Rb3Be2F8 in R-3m by DFT-r2SCAN → real relative permittivity (n² − k²) at 633 nm 2.2, ε2 at 633 nm 0.20
Ba2CoN2 in C2/m by DFT-r2SCAN → net magnetic moment μ 0.00 Bohr magnetons per atom
KNpH2Br8 in P-1 by DFT-HSE06 → computed smallest valence-to-conduction band separation at the same k-point 1.94 eV
Sr3La3Au4 in Amm2 by DFT-r2SCAN → La–Au nearest-neighbor distance 3.19 Å, smallest gold–gold separation d_min 3.23 Å, Sr–Au nearest-neighbor distance 3.28 Å
Ba6NiAg2 in P21/c by DFT-r2SCAN → electric field gradient Vzz at Ni -1.37 ×10²¹ V/m², Ni-site field-gradient asymmetry parameter 0.41, magnitude of the Ni quadrupole coupling constant 5.37 MHz, frequency of the uppermost Ni NQR line 2.76 MHz, electric field gradient Vzz at Ag 3.73 ×10²¹ V/m², Ag-site field-gradient asymmetry parameter 0.60
La2IrPdZn in P4/nmm by DFT-r2SCAN → mean atomic volume 24.0 Å³ per atom
Fe3Co3Si2 in Pmmm by DFT-r2SCAN → modulus of rigidity (G) 120 GPa, Young's modulus 306 GPa, Poisson's ratio ν 0.27, density ρ 7.62 g/cm3, B 225 GPa, universal elastic anisotropy index 0.73
Ta3CoB7 in Cmcm by DFT-r2SCAN → electric field gradient Vzz at Co 1.51 ×10²¹ V/m², Co-site field-gradient asymmetry parameter 0.84, magnitude of the Co quadrupole coupling constant 15.4 MHz, frequency of the uppermost Co NQR line 3.04 MHz
wolframite-type MnMoO4 in P2/c by GW (G0W0 from r²SCAN) → computed E_gap 2.09 eV
La4AsNSe2 in P2/m by r²SCAN+rVV10 → real relative permittivity (n² − k²) at 633 nm 4.0, ε2 at 633 nm 1.3
YAgAl3 in I4mm by DFT-r2SCAN → bulk elastic modulus 89 GPa
NaSnBrCl2 in P21/m by r²SCAN+rVV10 → effective mass of electrons 0.62 mₑ
Fe3Zn4 in P63/m by r²SCAN+SOC → MCA constant 0.13 MJ/m³, E_MCA 0.025 meV per magnetic atom, anisotropy field 0.33 T, magnetic hardness parameter κ 0.40, upper bound on (BH)_max 179 kJ/m³, spin magnetization 1.01 T
LaTiPd6 in P4/mmm by DFT-r2SCAN → average Bader charge of La 1.44 e, average Bader charge of Ti 1.58 e, average Bader charge of Pd -0.50 e
tetragonal PtS by DFT-r2SCAN → average Bader charge of Pt 0.31 e, average Bader charge of S -0.31 e
TiMn2 in P63/mmc by DFT-r2SCAN → bulk resistivity times mean free path along the axis where the product is largest 42.4 ×10⁻¹⁶ Ω m²
CaCo5Si3 in Cmcm by DFT-r2SCAN → E_form -0.35 eV/atom
TiTe2 in P63mc by r²SCAN+rVV10 → modulus of rigidity (G) 16.5 GPa, Young's modulus 41.7 GPa, Poisson's ratio ν 0.26, density ρ 6.03 g/cm3, B 26.6 GPa, universal elastic anisotropy index 1.8; vs measured: TiTe2 (1T, CdI2-type trigonal, P-3m1): bulk modulus = 28.6 GPa (powder, high-pressure synchrotron XRD); TiTe2 (P-3m1): density = 6.28 g/cm³
Hf5MnFe4 in P4/mmm by r²SCAN+SOC → orbital moment per Mn atom (M ∥ c) -0.037 μ_B, Mn orbital moment for magnetization along the a axis -0.030 μ_B
LiCeZnAs2 in P3m1 by DFT-r2SCAN → mn* parallel to the (001) plane 0.57 mₑ, electron m* (∥ c) 1.0 mₑ
Ti5Fe4Ni in P4/mmm by DFT-r2SCAN → titanium 3d density of states at the Fermi energy per eV per titanium atom 0.39, iron 3d density of states at the Fermi energy per eV per iron atom 0.38, nickel 3d density of states at the Fermi energy per eV per nickel atom 0.47
YMg2Si2 in P4/mmm by DFT-r2SCAN → E_form -0.43 eV/atom
Sc3FeCo2 in P4/mmm by DFT-r2SCAN → scandium 3d density of states at the Fermi energy per eV per scandium atom 0.40, iron 3d density of states at the Fermi energy per eV per iron atom 1.11, cobalt 3d density of states at the Fermi energy per eV per cobalt atom 0.17
C2H18F6N8O2Si in P-1 by r²SCAN+rVV10 → 24 component of the elastic stiffness tensor in Voigt notation -0.1 GPa, 25 component of the elastic stiffness tensor in Voigt notation 3.3 GPa, 26 component of the elastic stiffness tensor in Voigt notation 0.1 GPa, 34 component of the elastic stiffness tensor in Voigt notation -7.0 GPa, 35 component of the elastic stiffness tensor in Voigt notation -6.4 GPa, 36 component of the elastic stiffness tensor in Voigt notation -0.7 GPa
La2OSeCl2 in Pmc21 by DFT-r2SCAN → mean atomic volume 23.9 Å³ per atom
ZrNb14W in Cmmm by DFT-r2SCAN → bare plasma frequency ωpl 6.59 eV, root mean square (RMS) electron velocity on the Fermi surface 4.73 ×10⁵ m/s, bulk resistivity × electron mean free path 5.84 ×10⁻¹⁶ Ω m², minimum plasma frequency 6.02 eV, maximum plasma energy ħω_p 7.42 eV, figure of merit ρλ along the optimal transport axis 4.60 ×10⁻¹⁶ Ω m²
MgGeF4 in C2 by r²SCAN+rVV10 → modulus of rigidity (G) 14.8 GPa, Young's modulus 37.9 GPa, Poisson's ratio ν 0.28, density ρ 3.50 g/cm3, B 27.7 GPa, universal elastic anisotropy index 3.4
Ba2YPuS6 in P21/c by r²SCAN+rVV10 → magnitude of ms(Pu) with SOC 3.18 μ_B
NbIrPd in Cmcm by DFT-r2SCAN → bare plasma frequency ωpl 4.42 eV, root mean square (RMS) electron velocity on the Fermi surface 5.63 ×10⁵ m/s, bulk resistivity × electron mean free path 14.9 ×10⁻¹⁶ Ω m², minimum plasma frequency 2.73 eV, maximum plasma energy ħω_p 5.60 eV, figure of merit ρλ along the optimal transport axis 9.19 ×10⁻¹⁶ Ω m²
RuMo2Se4 in P1 by DFT-r2SCAN → mean atomic volume 21.7 Å³ per atom
ordered InI0.2Br0.8 in C2/m by r²SCAN+SOC → magnitude of the valence-band spin splitting 0.00 meV, linear spin-splitting coefficient for holes 0.00 eV Å, conduction-band spin splitting 0.00 meV, spin-splitting parameter α of the conduction band 0.00 eV Å
Fe6AlSi in P4/mmm by DFT-r2SCAN → smallest iron–iron separation d_min 2.53 Å, Fe–Si nearest-neighbor distance 2.53 Å, Fe–Al nearest-neighbor distance 2.55 Å